ThGeF8 (P21/m) | r2SCAN+rVV10 | volume 13.2 Å³ per atom
PdBr2 (C2/m) | r2SCAN+rVV10 | volume 26.8 Å³ per atom [experiment: PdBr2 (C2/c): volume = 27.39 Å³/atom (diffraction)]